First-principles data

| Compound | Space group | System | experimental value | Functional | Remark | Result |
|---|---|---|---|---|---|---|
| CoPtSi | #216 | - | - | rSCAN | doubtful: it includes the strain energy of another functional's geometry | ΔE<sub>f</sub> -0.49 eV/atom |
| Ni<sub>2</sub>Co<sub>3</sub>Si<sub>10</sub> | #12 | - | - | GGA-PBEsol | - | electronic density of states near the Fermi level (within about 0.4 eV) 0.204 states/eV per atom |
| In2GaAlS6 | P-6m2 | - | - | LAK | doubtful: it includes the strain energy of another functional's geometry | ΔE<sub>f</sub> -0.86 eV/atom |
| SnCdSb<sub>2</sub> | #160 | - | - | revTPSS | doubtful: it includes the strain energy of another functional's geometry | ΔE<sub>f</sub> 0.07 eV/atom |
| V6GaGe | Pm-3 | +2% biaxial strain in the (001) plane | - | GGA-PBEsol | - | electronic density of states near the Fermi level (within about 0.2 eV) 1.513 states/eV per atom; largest local spin magnetic moment μ<sub>spin</sub> 0.000 μB; E<sub>strained</sub> − E<sub>unstrained</sub> 5.334 meV atom⁻¹; average in-plane stress (tensile positive) 4.514 GPa |
| HfNb3N4 | P-6m2 | - | - | GGA-PBEsol | - | ΔE<sub>f</sub> -1.50 eV/atom |
| Cu3Au-type Rh<sub>3</sub>Hf | - | under 10 GPa pressure | - | GGA-PBE | - | electronic density of states near the Fermi level (within about 0.2 eV) 0.803 states/eV per atom; average electron speed at the Fermi level 4.641 10⁵ m/s |
| CoAg | #166 | - | - | PET-OMat-S (machine-learned potential) | - | volume 14.5 Å3/atom |
| alpha-GeS | - | - | hole mass = 1.59 m_e (orthorhombic layered, along b, 77 K, ARPES) | rSCAN | - | directionally averaged hole effective mass (harmonic mean) 0.542 m_e |
| tetragonal YSc<sub>4</sub>BN<sub>6</sub> | P4mm, #99 | - | - | GGA-PBEsol | - | ΔE<sub>f</sub> -1.38 eV/atom |
| SiO2 | P6222 | - | SiO2 (P42/mnm): optical gap = 8.75 eV (single crystal, 290 K, optical absorption threshold) | GGA-PBE | - | calculated E<sub>g</sub>^dir 5.784 eV |
| IrPt<sub>3</sub>Si<sub>4</sub> | #8 | -1% axial strain in the [001] direction | - | PET-OMat-S (machine-learned potential) | - | volume 15.0 Å3/atom |
| In5Ga2P4As3 | R3m | - | - | GFN1-xTB (tight binding) | without LO-TO splitting | highest phonon wavenumber at q = 0 (without LO–TO splitting) 365 cm⁻¹ |
| InVLu | #42 | - | - | GGA-PBEsol | - | volume 20.6 Å3/atom |
| MgSc<sub>2</sub>O<sub>4</sub> | #160 | - | - | SevenNet-l3i5 (machine-learned potential) | - | ΔE<sub>f</sub> -3.20 eV/atom |
| Au | - | - | bulk modulus = 173.2 GPa (300 K) | RPBE | - | bulk elastic modulus 120 GPa |
| CdHgS2 | Pmn21 | - | - | GGA-PBE | - | arithmetic mean of the Voigt and Reuss shear moduli 16.40 GPa; Young's modulus (Voigt–Reuss–Hill average) 44.48 GPa; polycrystalline Poisson's ratio ν (Hill average) 0.356; polycrystalline longitudinal sound velocity 3.524 km/s; polycrystalline transverse sound velocity 1.665 km/s |
| Zn<sub>3</sub>Cd<sub>2</sub>SeTe<sub>4</sub> | #160 | -2.4% axial strain in the [1-100] direction | - | GGA-PBEsol | - | mean transverse strain ε<sub>trans</sub> 0.756 % |
| 2H-SnS<sub>2</sub> | #164 | - | band gap = 2.17 eV | GW (G0W0 from PBE) | - | calculated bandgap 1.92 eV |
| rocksalt MgS | - | - | a = 5.19 Å (cF8), density = 2.68 g/cm³ (pycnometry) | GGA-PBEsol | - | length of lattice vector a 5.178 angstrom; density ρ 2.696 g cm⁻³; average nearest-neighbour interatomic distance 2.589 angstrom; shortest Mg–X distance (X in the first shell) 2.589 angstrom; distance from Mg to its farthest first-shell neighbor 2.589 angstrom |
| Hg4SSeTe2 | P3m1 | - | - | B3LYP | doubtful: the k-mesh, or the interpolation on it, may be too coarse | calculated bandgap 0.43 eV |
| InScY<sub>6</sub>N<sub>8</sub> | #12 | - | - | r²SCAN | - | volume 14.0 Å3/atom |
| Ni2MgSn | Fm-3m | - | - | GGA-PBEsol | - | electronic density of states near the Fermi level (within about 0.2 eV) 0.490 states/eV per atom; average electron speed at the Fermi level 6.584 10⁵ m/s |
| goethite (HFeO<sub>2</sub>) | - | - | volume = 8.55 Å³/atom (298 K, diffraction) | CHGNet 0.3.0 (machine-learned potential) | not the ground state | volume 8.9 Å3/atom |
| SnI<sub>2</sub> | - | sheet | - | GGA-PBEsol | - | electron affinity χ 3.88 eV |
| GeF<sub>2</sub> | #62 | -1.5% axial strain in the [010] direction | - | rev-vdW-DF2 | - | distance from F to its farthest first-shell neighbor 1.989 angstrom; mean transverse strain ε<sub>trans</sub> 0.423 % |
| ReSSe | - | sheet | - | GGA-PBEsol | - | ΔE<sub>f</sub> -0.25 eV/atom |
| Al<sub>2</sub>YScO<sub>6</sub> | #164 | biaxial ε<sub>∥</sub> = -0.8%, (11-20) plane | - | DFT-LDA | - | directionally averaged hole effective mass (harmonic mean) 1.122 m_e |
| MgCs<sub>2</sub>H<sub>2</sub>F<sub>2</sub> | #139 | -1.5% axial strain in the [001] direction | - | DFT-LDA | - | E<sub>strained</sub> − E<sub>unstrained</sub> 0.545 meV atom⁻¹; uniaxial stress (tension positive) -0.696 GPa |
| ordered Si<sub>0.5</sub>Sn<sub>0.5</sub> | #156 | - | - | GW (G0W0 from PBE) | - | calculated E<sub>g</sub>^dir 0.583 eV |
| Al<sub>2</sub>NCl | - | sheet | - | GGA-PBE | - | electron affinity χ 2.91 eV |
| CrVO4-type PVO<sub>4</sub> | - | -1.2% axial strain in the [100] direction | - | GGA-PBE | not the ground state | net magnetic moment μ 0.33 μB/atom |